Simulation summary

formula & space group & case & theory & remark & volume per atom [Å3/atom] & experiment \\
\hline
MnOZr3 & Pm-3m & under uniaxial strain of -1% in the [110] direction & PBEsol+U & doubtful & 17.3 & - \\
orthorhombic AgAlO2 & - & - & AM05 & - & 12.7 & volume = 12.73 Å³/atom (diffraction) \\
Sc2GaAl2N5 & I-4m2 & - & r2SCAN & - & 12.2 & - \\
AlNbTiW & P4mm & 5 GPa & r2SCAN & - & 16.0 & - \\
BaF6Fr2Sr & Fm-3m & -1% equibiaxial strain in (111) & r²SCAN+D3(BJ) & - & 23.5 & - \\
GeNi & P4/nmm & - & BLYP & - & 14.5 & GeNi (Pnma): volume = 13.40 Å³/atom (diffraction) \\
hcp Pd & - & - & PET-OMAD-S (machine-learned potential) & - & 14.6 & Pd (Fm-3m): volume = 14.75 Å³/atom (diffraction) \\
Co3N & P6322 & - & optB86b-vdW & - & 9.4 & - \\